Within GGA-PBEsol, Cr3Si (Pm-3n, #223) is found to have a density of states within about 0.4 eV of the Fermi energy of 0.682 states/eV per atom. The neutral H interstitial in Ba4ICl7 (Pm, #6) (calculated in a cell of 24 atoms) was studied in LDA, where its total magnetization of the cell equals 1 μ_B. A Li dopant on an Au site (site 1 of 2) in AuSn2In2 (C2, #5) (1 out of 6) was studied in r²SCAN, where its substitution energy equals 0.3 eV. The (010) surface of monoclinic HfO2 (P21/c) (10.3 Å film) was studied in GGA-PBEsol (remark: doubtful: the cell's symmetry or starting geometry may have kept it from a lower structure), where its E_surf equals 2.7 J m-2. The (010) facet of Au2Ag (Immm, #71) (film thickness 6.1 Å) was studied in GGA-PBEsol, where its average nearest-neighbour interatomic distance equals 2.844 Å, its film thickness t from the outermost nuclear positions equals 4.035 Å and its minimum distance between any two atoms equals 2.837 Å. Within r²SCAN, a neutral Co vacancy in Co3Zn2O8 (P63mc, #186) (calculated in a cell of 26 atoms) is found to have a calculated HOMO-LUMO energy gap ΔEHL of 0.000 eV. Within LDA, the (010) surface of Al2InGa3Sb6 (Cm) (13.1 Å film) (remark: doubtful: it includes the strain energy of another functional's geometry) is found to have an E_surf of 0.7 J m-2. BiSbSe2Te (R3m, #160) was studied in MACE-MPA-0+D3(BJ) (machine-learned potential), where its Voigt–Reuss–Hill shear modulus equals 16.27 GPa, its VRH Young's modulus equals 42.59 GPa, its C11 equals 68.66 GPa, its C12 equals 28.22 GPa, its C13 equals 26.53 GPa and its C33 equals 43.41 GPa. KRb3Se2Br6Cl6 (R3m) was studied in PBE+D3 (remark: doubtful: it includes the strain energy of another functional's geometry), where its mixing enthalpy with respect to R-3m K2SeBr3Cl3 and R-3m Rb2SeBr3Cl3 equals 0.304 meV/atom. A 2D sheet of HfSSe (P3m1, #156) (3-layer-thick film) was studied in HSE06@PBE, where its calculated electronic band gap equals 1.4 eV. Within HSE06@PBE, the (010) facet of In2GaP2As (Imm2, #44) (film thickness 12.3 Å) is found to have a calculated min. direct gap of 1.577 eV. A 2D sheet of TaTe2 was studied in GGA-PBE, where its work function equals 4.3 eV. The (100) facet of T′-phase La2CuO4 (film thickness 6.0 Å) was studied in GGA-PBEsol (remark: doubtful: it includes the strain energy of another functional's geometry), where its E_surf equals 1.2 J m-2. Ba2Mg4PbSb3 (P-4m2, #115) was studied in PW91 (remark: doubtful: it includes the strain energy of another functional's geometry), where its mixing enthalpy with respect to P4/nmm BaMg2Pb2 and P4/nmm BaMg2Sb2 equals 8.091 meV/atom. Neutral Te on the Se site (site 2 of 2) in Cd2SeTe (P2, #3) (calculated in a cell of 24 atoms) was studied in r²SCAN, where its mean radial shift ⟨Δr⟩ of the defect's first neighbours (negative if inward) equals 0.127 Å and its largest displacement of a host atom equals 0.138 Å. Within GGA-PBEsol, the (0001) surface of hcp Co (P63/mmc) (11.9 Å film) is found to have an E_surf of 2.5 J m-2. Experimentally, Co (β (HCP), P63/mmc) has a mean surface energy of 2.1 J/m². Within MS2, the (110) surface of CuSn4 (Ccce) (5.5 Å film) (remark: doubtful: it includes the strain energy of another functional's geometry) is found to have an E_surf of 0.5 J m-2. Within r²SCAN, LaRhGe3 (I4mm, #107) is found to have a volume per atom of 20 Å3/atom. The (111) facet of gray tin (Sn) (H-passivated thin film, t = 15.1 Å) was studied in GGA-PBEsol, where its E_surf with the bulk solid and H2 molecules as reference states equals 0.389 J m-2. Within GLLB-SC, Sn3GeI8 (R-3m, #166) is found to have a harmonic mean of the directional hole effective masses of 0.855 m_0. GaAl5As6 (C2/m, #12) was studied in GGA-PBE, where its avg. distance from As to its 6 NNs equals 2.660 Å. A neutral Mo vacancy in MoSi3C4 (P3m1, #156) (calculated in a cell of 32 atoms) was studied in rev-vdW-DF2 (remark: doubtful: the average over energy may be far from the value at the Fermi level itself, and can even change the other way), where its density of states within about 0.4 eV of the Fermi energy equals 0.228 states/eV per atom. A slab cut parallel to the (001) plane of NaHg (≈8 Å thick, Hg → Ga substitution at the outermost Hg sites) was studied in GGA-PBE, where its average nearest-neighbour interatomic distance equals 2.945 Å, its separation of the outermost nuclei along the surface normal equals 5.694 Å and its nearest-neighbour separation between a substitutional atom and the host film equals 2.942 Å. WMoS4 (Pmma) was studied in PBE+D3(BJ), where its calculated electronic band gap equals 0.8 eV. Experiment gives WMoS4 (alloy, P63/mmc) a band gap of 1.4 eV (photoluminescence at ambient conditions). The (001) facet of InBeN (Cmce, #64) (film thickness 10.1 Å) was studied in r²SCAN (remark: doubtful: it includes the strain energy of another functional's geometry), where its E_surf equals 1.6 J m-2. Within PBE+D3(BJ), InGaSSe (R3m, #160) is found to have a lattice parameter a of 3.819 Å, a cell length c of 23.95 Å, a density of 4.867 g cm⁻³, an average nearest-neighbour interatomic distance of 2.507 Å and an average interlayer spacing of 7.985 Å. Within GGA-PBEsol, VSbO5 (Pm) is found to have a volume per atom of 13 Å3/atom. Within PBE0@PBE, the (100) facet of CdZnTe2 (Pmn21, #31) (film thickness 6.8 Å) is found to have a calculated electronic band gap of 3.4 eV. MgTiO3 (C2/m) was studied in GGA-PBEsol, where its calculated electronic band gap equals 2.8 eV. When MgTiO3 (geikielite, R-3) is measured, the band gap is 3.7 eV. Within GGA-PBEsol, BGaAlSb3 (P3m1, #156) is found to have a formation energy of 0.2 eV per atom. Within LDA, the (110) facet of TiGeSi (F222, #22) (film thickness 4.2 Å) is found to have a density of states within about 0.2 eV of the Fermi energy of 0.570 states/eV per atom. Within PBE0, Hg3SeTe2 (I-4m2, #119) is found to have a calculated largest energy gap near the Fermi level of 0.985 eV and a calculated HOMO-LUMO energy gap ΔEHL of 0.985 eV.